Crystal & Symmetry & Case & Functional & Remark & Result & experiment \\
\hline
Bi₂Sb₂STe₅ & R3m, no. 160 & - & HSE06 hybrid DFT & - & computed E_g 0.7 eV & - \\
TaIr & Cmcm & - & DFT (PBEsol) & - & mean density of states in a window of roughly ±0.2 eV centred on E_F 0.598 states/eV per atom; mean Fermi velocity ⟨v_F⟩ 4.151 10⁵ m/s; Voigt–Reuss–Hill shear modulus 95.50 GPa; E_VRH 257.4 GPa; direction-averaged Drude plasma frequency 4.583 eV; bulk resistivity × MFP, directional mean 11.96 10⁻¹⁶ Ω m² & - \\
AlB₂N₃ & Cm, no. 8 & 7.5 GPa & HSE06 hybrid DFT & - & computed smallest valence-to-conduction band gap at the same k-point 4.591 eV & - \\
CaZrO3 & Pm-3m & on the lattice of CaGeO3 & DFT (PBEsol) & - & lowest Γ-point phonon frequency excluding acoustic modes (imaginary reported as negative) -363.6 cm^-1 & - \\
InPS₃Se & P1, no. 1 & uniaxial ε_[001] = +3%, ε_⊥ = 0 & r2SCAN meta-GGA & - & average nearest-neighbour interatomic distance 2.156 Å; smallest first-neighbour distance of sulfur 2.049 Å; maximum first-shell S–neighbour separation r_max 2.055 Å & - \\
AgPdCuSn & I4̄m2, no. 119 & - & DFT (PBEsol) & - & mean density of states in a window of roughly ±0.2 eV centred on E_F 0.367 states/eV per atom; mean Fermi velocity ⟨v_F⟩ 8.845 10⁵ m/s; Voigt–Reuss–Hill shear modulus 32.31 GPa; E_VRH 89.88 GPa; second-order elastic constant C11 158.8 GPa; second-order elastic constant C12 126.9 GPa & - \\
Cd₄SSe₂Te & I4̄2m, no. 121 & - & N12 & - & hole effective mass (harmonic mean over directions) 0.203 m_e & - \\
Ni8Ga & I4/mmm & - & HSE06 hybrid DFT & - & computed E_g 0.0 eV & - \\
TiAuZn₂ & P4/mmm, no. 123 & - & DFT (PBEsol) & - & incompressibility 131 GPa & - \\
BaSe3 & Cmcm & - & PET-OMat-S+D3(BJ) (machine-learned potential) & - & ΔE_f -1.0 eV/atom & - \\
Mg₃ZnSi₂O₈ & Cm, no. 8 & under uniaxial strain of +1% in the [001] direction & r2SCAN meta-GGA & without LO-TO splitting & top zone-centre optical mode 867 cm^-1 & - \\
Ga₂AlNP₂ & Imm2, no. 44 & - & DFT (PBEsol) & without LO-TO splitting & top zone-centre optical mode 528 cm^-1 & - \\
Pt₇Ni & Fm3̄m, no. 225 & under biaxial strain of -1% in the (001) plane & r2SCAN+rVV10 & - & mean density of states in a window of roughly ±0.2 eV centred on E_F 1.390 states/eV per atom; near-E_F spin polarization -30.19 %; largest atomic spin magnetic moment 1.120 μ_B; strain energy 2.886 meV/atom; avg. in-plane stress (+ = tension) -3.194 GPa & - \\
chalcopyrite AgAlSe₂ & - & under uniaxial strain of -1% in the [100] direction & DFT (PBEsol) & - & strain energy 0.262 meV/atom; uniaxial normal stress (compression negative) -0.345 GPa & - \\
Cu₂GeS₂Te & Cm, no. 8 & - & MACE-MPA-0 (machine-learned potential) & - & atomic volume 22 Å3/atom & - \\
Cs₂Zn₂SnTe₄ & C2/m, no. 12 & using the Cs₂Cd₂SnTe₄ cell parameters & DFT (PBEsol) & without LO-TO splitting & top zone-centre optical mode 187 cm^-1 & - \\
Na₃VS₂Se₂ & Cmm2, no. 35 & - & DFT-LDA & - & computed smallest valence-to-conduction band gap at the same k-point 1.753 eV & - \\
GeSi2 & P-3m1 & +1.5% biaxial strain in the (0001) plane & GW (G0W0@LDA) & - & computed E_g 0.8 eV & - \\
InAl2BAs4 & Amm2 & on the lattice of InAl2BP4 & HISS+SOC & - & computed E_g 0.9 eV & - \\
HfMoN₂ & Pmma, no. 51 & - & DFT (PBEsol) & - & room-temperature resistivity 24 μΩ·cm & - \\
LiFeF₆ & R3̄, no. 148 & - & LAK & doubtful: it includes the strain energy of another functional's geometry & ΔE_f -2.3 eV/atom & - \\
Cs3K2AuSb2 & R-3m & +2.4% biaxial strain in the (0001) plane & r2SCAN meta-GGA & - & computed smallest valence-to-conduction band gap at the same k-point 1.709 eV & - \\
Cs₂Rb₃LiF₆ & C2, no. 5 & - & r2SCAN+D4 & doubtful: it includes the strain energy of another functional's geometry & ΔE_f -2.8 eV/atom & - \\
GeHfN₂O & Cm, no. 8 & - & DFT (PBEsol) & without LO-TO splitting & top zone-centre optical mode 900 cm^-1 & - \\
Mn₃Si & Pm3̄n, no. 223 & using the Mo₃Si cell parameters & PBEsol+SOC & - & computed E_g 0.0 eV & unstrained Mn3Si (Fm-3m): band gap 0 eV (metallic, no gap) \\
Ga2NAs & P-4m2 & - & CAM-B3LYP+SOC & - & atomic volume 16 Å3/atom & - \\
wurtzite BeO & P63mc & - & PET-MAD-S 1.6 (machine-learned potential) & - & atomic volume 7 Å3/atom & volume 6.90 Å³/atom (diffraction) \\
PtZr₂S₃Se₃ & P3m1, no. 156 & - & rVV10 & - & incompressibility 41 GPa & - \\
ScZrS & P4/nmm, no. 129 & - & WC & doubtful: the cell may not be fully relaxed & mean density of states in a window of roughly ±0.2 eV centred on E_F 0.708 states/eV per atom & - \\
CsHSe3 & P21 & - & r2SCAN meta-GGA & doubtful & hole effective mass (harmonic mean over directions) 2.562 m_e & - \\
RbScIn₂I₆ & R3, no. 146 & using the RbYIn₂I₆ cell parameters & HSE06 hybrid DFT & - & computed E_g 2.8 eV & - \\
Li3Ga & Fm-3m & - & DFT (PBEsol) & - & mean density of states in a window of roughly ±0.2 eV centred on E_F 0.389 states/eV per atom; mean Fermi velocity ⟨v_F⟩ 8.217 10⁵ m/s; direction-averaged Drude plasma frequency 6.787 eV; bulk resistivity × MFP, directional mean 9.138 10⁻¹⁶ Ω m² & - \\